Computed values

At the r²SCAN level, cubic CoIr₃ (space group No. 221) ((001)-plane biaxial strain: -2.4%) shows a cell volume per atom of 13.0 Å3/atom.
According to HSE06, rhombohedral Al₆Si₅ (space group No. 167) has a cell volume per atom of 19.1 Å3/atom.
According to LDA, cubic PuAl₃ has a cell volume per atom of 18.1 Å3/atom.
At the r²SCAN level, trigonal MoCr₃Al₂C₂ (space group No. 156) shows a cell volume per atom of 11.5 Å3/atom.
According to PBEsol, monoclinic IrSbSe (space group No. 14) has a cell volume per atom of 20.5 Å3/atom.
At the r2SCAN-L level, monoclinic ordered Sc₂Si₀.₅Ge₀.₅Te (space group No. 10) shows a cell volume per atom of 23.1 Å3/atom.
At the PBEsol level, orthorhombic GaTaO₄ (space group No. 44) shows a cell volume per atom of 10.9 Å3/atom.
At the rVV10 level, triclinic C₆H₁₂N₂S₄ (space group No. 2) shows a cell volume per atom of 10.5 Å3/atom.
At the r2SCAN+rVV10 level, V2Mn3CoSn2 (space group R3m) shows a cell volume per atom of 13.0 Å3/atom.
At the rVV10 level, orthorhombic CH₃GeNO (space group No. 62) (at 4 gigapascals) shows a cell volume per atom of 10.3 Å3/atom.
According to PBEsol, CoPd2IrGe8 (space group C2) (at 6 GPa) has a cell volume per atom of 15.4 Å3/atom.
At the PBEsol level, orthorhombic Pb₃SiC (space group No. 46) shows a cell volume per atom of 22.7 Å3/atom.
In the lab, SO2 (Aea2) at ambient pressure shows a volume of 18.45 Å³/atom (143 K, diffraction). According to HSE06+D3, monoclinic SO₂ (space group No. 4) (at 1 gigapascals) has a cell volume per atom of 17.4 Å3/atom.
According to r²SCAN, La2InO2 (space group I4/mmm) has a cell volume per atom of 24.2 Å3/atom.
At the PBEsol level, tetragonal Fe₇Sn (space group No. 139) shows a cell volume per atom of 12.0 Å3/atom.
According to r²SCAN, monoclinic Y₂CoIr₂Rh (space group No. 12) has a cell volume per atom of 17.0 Å3/atom.
At the PET-OMAD-S (machine-learned potential) level, hexagonal Hf₃Zr₃PdSb₂ (space group No. 189) shows a cell volume per atom of 21.0 Å3/atom.
According to PBEsol, CrAl5 (space group P-62m) has a cell volume per atom of 14.6 Å3/atom.
At the PBEsol level, tetragonal Cd₄SnS₅ (space group No. 139) shows a cell volume per atom of 20.5 Å3/atom.
According to r²SCAN, Zn3STe2 (space group P3m1) has a cell volume per atom of 25.5 Å3/atom.
According to EAM (force field), rhombohedral CoPtCu₅ (space group No. 160) ((0001)-plane biaxial strain: -1.2%) has a cell volume per atom of 11.9 Å3/atom.
At the PBEsol level, tetragonal PtCu₃ (space group No. 129) ((001)-plane biaxial strain: +1.2%) shows a cell volume per atom of 12.4 Å3/atom.
According to PET-MAD-S 1.6+D3(BJ) (machine-learned potential), C3H12AlN (space group R3m) (at 3 GPa) has a cell volume per atom of 7.9 Å3/atom.
According to TM, rhombohedral PtPdSi₂ (space group No. 160) has a cell volume per atom of 14.1 Å3/atom.
At the vdW-DF-cx level, tetragonal Y₂AuAg₃ (space group No. 99) shows a cell volume per atom of 20.5 Å3/atom.
At the r²SCAN level, Co2Ni2CuAl5 (space group P2/m) shows a cell volume per atom of 11.8 Å3/atom.
At the LDA level, trigonal Mg₄Zn₂STe₅ (space group No. 156) shows a cell volume per atom of 23.4 Å3/atom.
According to HSE06, orthorhombic TiNiPtCu (space group No. 47) (at 6 gigapascals) has a cell volume per atom of 12.8 Å3/atom.
According to r²SCAN, LaCoInGaBi (space group P-1) (Pmmm order) has a cell volume per atom of 24.1 Å3/atom.
At the HSE06 level, Pb3CdSnS5 (space group R3m) shows a cell volume per atom of 24.8 Å3/atom.
According to AM05, tetragonal HfV₂In (space group No. 123) (remark: not the ground state; doubtful) has a cell volume per atom of 16.8 Å3/atom.
At the SevenNet-l3i5 (machine-learned potential) level, hexagonal Mg₂Sc₂O₅ (space group No. 194) (-4.5% strain applied along the [11̄00] axis) shows a cell volume per atom of 12.4 Å3/atom.